Simulation summary

magnesium aluminum tin nitride (MgAl2SnN4) (Pc) was studied in r2SCAN meta-GGA, where its computed E_gap equals 2.73 eV.
Within G0W0 with spin-orbit coupling, Ba3GeO (Pnma) is found to have a computed E_gap of 0.69 eV. As measured, Ba3GeO (Pnma) has an optical gap of 0.58 eV (at an unstated temperature, by diffuse reflectance, on a polycrystal).
Within r2SCAN meta-GGA, ordered In0.625Ga0.375N (P-4) is found to have a computed E_gap of 0.52 eV.
TlY3O6 (Ia-3) was studied in HSE06 hybrid DFT, where its computed E_gap equals 2.81 eV.
potassium metavanadate (KVO3) (Pbcm) was studied in GW (G₀W₀@r²SCAN), where its computed E_gap equals 5.56 eV. Experiment gives it a band gap of 3.1 eV (powder, 295 K, diffuse reflectance).
Within HSE06 hybrid DFT, La3IrO6 (R-3c) is found to have a computed E_gap of 3.42 eV.
the Mg-Pt-Ga compound Mg2PtGa3 (P63/mmc) (spin polarization neglected) was studied in r2SCAN meta-GGA, where its computed E_gap equals 0.00 eV.
potassium magnesium beryllium phosphide (KMg2Be5P5) (P63/mmc) was studied in HSE06 hybrid DFT, where its computed E_gap equals 0.23 eV.